Calculated properties

[DFT (PBEsol)] Ca2Rh3Mg (R-3m): volume per atom = 18.2 Å3/atom
[r2SCAN+SOC] Ag3Sb (Pmmn), +1.5% biaxial strain in the (010) plane: near-Fermi-level density of states (DOS, window half-width ≈ 0.2 eV) = 0.186 states/eV per atom, energy relative to the unstrained structure = 2.750 meV per atom, average in-plane normal stress (+ tensile, − compressive) = 1.528 GPa
[DFT-LDA] orthorhombic Au2ZrHf (Pmmm): volume per atom = 18.2 Å3/atom
[LAK] L12 Ni3Mn (Pm-3m): magnetic moment = 1.44 Bohr magnetons per atom; vs measured: saturation moment per atom = 1.02 μB (Cu3Au type (L1_2))
[PET-OMat-S (machine-learned potential)] tetragonal AgSc3Mg2 (P4/mmm): K0 = 54 GPa
[DFT-LDA] monoclinic Sn3CoY2 (Cm): near-Fermi-level density of states (DOS, window half-width ≈ 0.2 eV) = 0.620 states/eV per atom
[PET-MAD-S 1.6 (machine-learned potential)] MgZnSeS (P1): volume per atom = 22.3 Å3/atom
[HSE06 hybrid DFT] orthorhombic Ta4Ti2ZrHfGe4 (Amm2), at 16 GPa: calculated bandgap = 0.00 eV
[r2SCAN meta-GGA] tetragonal Pt5TiP (P4/mmm): near-Fermi-level density of states (DOS, window half-width ≈ 0.2 eV) = 0.558 states/eV per atom
[DFT (PBEsol)] rhombohedral InK2CsCl6 (R3), +1% biaxial strain in the (0001) plane (remark: without LO-TO splitting): ω_max(Γ) = 259 cm-1
[DFT-LDA] tetragonal NiCoLaAs2 (I-4m2): near-Fermi-level density of states (DOS, window half-width ≈ 0.2 eV) = 0.953 states/eV per atom, spin polarization around the Fermi energy = -30.50 %, largest local spin magnetic moment μ_spin = 0.319 μ_B
[SevenNet-l3i5 (machine-learned potential)] MgSc2GeO6 (P-3m1), -0.8% biaxial strain in the (0001) plane: frequency of the lowest Γ-point optical mode (negative values denote imaginary frequencies) = 46.07 cm-1
[HSE06 hybrid DFT] MoAu (Pmmn): near-Fermi-level density of states (DOS, window half-width ≈ 0.2 eV) = 0.500 states/eV per atom, mean carrier speed at the Fermi energy = 5.442 10⁵ m/s
[PET-OMat-S (machine-learned potential)] tetragonal Al3CoRu2 (P4/mmm): C44 = 120.5 GPa, ν (Hill average) = 0.272, longitudinal wave velocity of the polycrystalline aggregate = 6.598 km/s, transverse acoustic velocity vT in polycrystalline form = 3.692 km/s, Debye temperature (elastic) = 520.6 K
[PBEsol+SOC] trigonal Ni2DyO6 (P-31m): calculated bandgap = 0.00 eV
[HSE06 hybrid DFT] trigonal Bi2MnO6 (P-31m) (remark: not the ground state; doubtful): C44 = 37.86 GPa, maximum zone-centre vibrational frequency of the computational cell = 586.8 cm-1, ν (Hill average) = 0.322, longitudinal wave velocity of the polycrystalline aggregate = 4.610 km/s, transverse acoustic velocity vT in polycrystalline form = 2.361 km/s, Debye temperature (elastic) = 332.4 K
[DFT (PBEsol)] rhombohedral In2Sc3Lu2N7 (R3m) (remark: without LO-TO splitting): ω_max(Γ) = 613 cm-1
[AM05] zinc-blende aluminum antimonide, +0.75% biaxial strain in the (110) plane: calculated lowest direct band-gap energy E_dir = 1.320 eV; vs measured: unstrained AlSb (F-43m): smallest direct gap = 2.3 eV
[PBEsol+DMFT] orthorhombic CoW2Ti (Imm2): calculated bandgap = 0.00 eV
[HSE06 hybrid DFT] Rb4HgP2 (R-3m): C13 = 7.32 GPa, C33 = 37.64 GPa, C44 = 5.14 GPa, ν (Hill average) = 0.292, longitudinal wave velocity of the polycrystalline aggregate = 2.683 km/s, transverse acoustic velocity vT in polycrystalline form = 1.454 km/s
[LDA+U] cubic SnMg6O8 (Fm-3m) (remark: doubtful): direction-averaged hole mass mh (harmonic mean) = 1.521 mₑ
[HSE06 hybrid DFT] monoclinic Be2RbF5 (C2), +2.25% shear strain between [001] and [010]: calculated lowest direct band-gap energy E_dir = 9.318 eV, energy relative to the unstrained structure = 0.266 meV per atom, tangential stress = 0.254 GPa
[DFT-LDA] trigonal TlRbS (P3m1): volume per atom = 31.0 Å3/atom
[PET-OMat-S (machine-learned potential)] tetragonal TaCuNa2S4 (I-42m): enthalpy of formation = -0.90 eV/atom
[LDA (VWN)] tetragonal InWZr2 (P4/mmm): near-Fermi-level density of states (DOS, window half-width ≈ 0.2 eV) = 0.595 states/eV per atom, mean carrier speed at the Fermi energy = 4.085 10⁵ m/s
[MACE-MPA-0 (machine-learned potential)] hexagonal Au5Se (P-62m) (remark: without LO-TO splitting): ω_max(Γ) = 105 cm-1
[r2SCAN+D3(BJ)] rhombohedral tantalum disulfide (R-3m), +2.25% shear strain between [11-20] and [1-100] (remark: without LO-TO splitting): ω_max(Γ) = 383 cm-1; vs measured: unstrained TaS2 (2H, P63/mmc): highest zone-centre phonon = 404 cm⁻¹ (single crystal, 300 K, Raman spectroscopy)
[DFT (PBEsol)] monoclinic Ga3GdO6 (C2/m): magnetic moment = 0.70 Bohr magnetons per atom
[optB88-vdW] zinc-blende ZnSe (F-43m), at 0.5 GPa (remark: without LO-TO splitting): ω_max(Γ) = 198 cm-1; vs measured: ZnSe (zinc blende, F-43m) at ambient pressure: highest zone-centre phonon = 205 cm⁻¹ (powder, 300 K, Raman scattering)
[r2SCAN+D3(BJ)] hexagonal Mo2TiWS8 (P-6m2): frequency of the lowest Γ-point optical mode (negative values denote imaginary frequencies) = 20.41 cm-1
[AM05] rhombohedral gallium nitride (R3m), at 5 GPa: calculated bandgap = 2.04 eV; vs measured: GaN (P63mc) at ambient pressure: band gap = 3.39 eV (300 K)
[PET-MAD-S 1.6 (machine-learned potential)] tetragonal PbMgSSe (P4/mmm): volume per atom = 24.4 Å3/atom